1. La2HfO5 (C2/c): DFT (LDA) calculated largest energy gap near the Fermi level 3.222 eV, calculated E_LUMO − E_HOMO 3.222 eV
2. In2Ga2BAs5 (I-4m2), P substituting for As (next to 4 Ga), 1 in 25: SCAN0 calculated largest energy gap near the Fermi level 1.450 eV, calculated E_LUMO − E_HOMO 1.450 eV
3. monoclinic AlCaSiO4F (C2/c), Bi replacing Si (BiSi), 1 in 4: hybrid DFT (HSE06) calculated largest energy gap near the Fermi level 2.703 eV, calculated E_LUMO − E_HOMO 1.577 eV, total magnetic moment per cell 1 μB, maximum atom-resolved spin moment 0.257 μB
4. Ga4AlP5 (R3m): mBJ calculated largest energy gap near the Fermi level 2.383 eV, calculated E_LUMO − E_HOMO 2.383 eV
5. Cs4AuHCl2 (P2/m), S substituting for Cl (site 1 of 2), 1 in 8: DFT-PBEsol calculated largest energy gap near the Fermi level 2.298 eV, calculated E_LUMO − E_HOMO 0.000 eV
6. zirconium titanium iodide ZrTiI4, neutral missing Zr atom (VZr) in a sheet, 36-atom cell: DFT-PBEsol (remark: doubtful: the cells may be in different spin or electronic states, so their differences needn't come from the stated change) calculated largest energy gap near the Fermi level 0.219 eV
7. tetragonal magnesium aluminum selenide MgAl2Se4 (I-4), As replacing Se (AsSe), 1 in 20: DD-RSH-CAM (remark: doubtful) calculated largest energy gap near the Fermi level 2.468 eV
8. delafossite GaCuO2 (R-3m), Au replacing Ga (AuGa), 25% Au: r2SCAN+D3(BJ)-ATM calculated largest energy gap near the Fermi level 0.473 eV, calculated E_LUMO − E_HOMO 0.473 eV [observed: undoped GaCuO2 (R-3m): band gap 2.55 eV (powder, optical absorption)]